Computed values

crystal; symmetry; system; expt.; method; remark; computed smallest direct gap [eV]
Se; P3₁21; +0.5% axial strain in the [0001] direction; unstrained Se (P3221): smallest direct gap = 1.95 eV (at an unstated temperature); r²SCAN+D3(BJ); doubtful: it relaxed to a cell whose proportions differ from the given one's by over 8%; 1.246